DFT results

Compound; Symmetry; Case; Functional; Result; measured
Li4B2O5; C2/c; -; GGA-PBE; volume 9 Å³ per atom; -
MoVS2Se2; #187; neutral Mo on the vanadium site (Mo(V)), 24-atom cell; PBE+D3(BJ); "net spin moment of the cell 0.002 μB; largest spin moment on one atom 0.001 μB"; -
HfTaNb2N4; P3m1; -; r²SCAN; calculated band gap 0.0 eV; -
orthorhombic tridymite (SiO2); #20; -; GGA-PBE; "lattice constant a 5.044 Å; lattice constant b 8.924 Å; lattice constant c 8.378 Å; density 2.117 g/cm³; mean distance to the nearest neighbour 1.620 Å; shortest distance between two atoms 1.616 Å"; a = 5.034, b = 8.755, c = 8.212 Å (diffraction, on the paper's own axes), density 2.26 g/cm³ (α-tridymite, natural mineral)
Zn5S3Se2; R3m; (11-20) surface, 3.8 Å film; LDA; ionization potential 6.1 eV; -
rock-salt BaTe; Fm-3m; (110) surface, 9.8 Å film; HSEsol; ionization potential 4.6 eV; BaTe (cubic, Fm-3m): ionisation energy 4.8 eV (298 K, photoelectric threshold)
HfSTe; #156; -; rVV10; calculated band gap 0.0 eV; -
Bi4PO4Cl(010) surface; #12; 7.7 Å film; GGA-PBE; electron affinity 3.4 eV; -